DFT results

When K2NiF4-type Ca2GeO4 (I4/mmm) (-1.5% biaxial strain parallel to (001)) is calculated with hybrid DFT (HSE06), the volume is 11 Å³/atom. When unstrained Ca2GeO4 (Pnma) is measured, the volume is 14.46 Å³/atom (295 K, diffraction). We ran WC on BiPbSe2F (P4/nmm) and found that its hole mass (harmonic mean over directions) is 0.356 m_e and its median energy of the optical transitions is 2.026 eV. We ran PET-MAD-S 1.6 (machine-learned potential) on Sc3GeN2 (P63/mmc) (at 6 GPa) and found that its volume is 13 Å³/atom. When Hf3TiO8 (R-3m) (at 16 GPa) is calculated with MACE-MPA-0+D3(BJ) (machine-learned potential), the volume is 10 Å³/atom.